DFT results

- tetragonal spinel LiNbO4Zn: PBEsol static dielectric constant 17.0 [experiment: static permittivity 14.6 (powder, microwave resonance at 8.7 GHz)]
- cubic BaSnO3 (Pm-3m): PBEsol static dielectric constant 22.5 [experiment: static permittivity 18 (cubic perovskite)]
- rock-salt NaCl (Fm-3m): r2SCAN static dielectric constant 5.5 [experiment: static permittivity 6.12 (293 K)]
- PbHfO3 (Pbam): HSE06 static dielectric constant 100.0 [experiment: static permittivity 120 (powder, dielectric measurement at room temperature)]
- K2Mo2O7 (P-1): PBE static dielectric constant 12.2 [experiment: static permittivity 7.5 (triclinic, ceramic, at microwave frequency)]
- cubic BaF2: LDA static dielectric constant 7.7 [experiment: static permittivity 7.33 (fluorite)]
- TbFeO3 (Pnma): r²SCAN+D3, with HSE06's ε∞ static dielectric constant 27.3 [experiment: static permittivity 20.5 (orthorhombic perovskite, single crystal, along a, 300 K, infrared reflectivity fit)]
- BaEu2ZnO5 (Pnma): PBEsol+U (remark: on the crystal relaxed again in that, with a U of 8.8 eV on Eu) static dielectric constant 23.8 [experiment: static permittivity 18.1 (ceramic, microwave frequency)]
- O4VY (I4_1/amd): RPBE static dielectric constant 13.8 [experiment: static permittivity 9.9 (polycrystal, microwave dielectric measurement)]
- zinc-blende ClCu (F-43m): HSEsol static dielectric constant 5.9 [experiment: static permittivity 9.8 (298 K, at 1 kHz)]
- B3 BeTe: PBE+D3 static dielectric constant 8.4
- Al2O4Zn spinel (Fd-3m): HSE06+D3 static dielectric constant 8.2 [experiment: static permittivity 8.5 (ceramic, at 12.3 GHz)]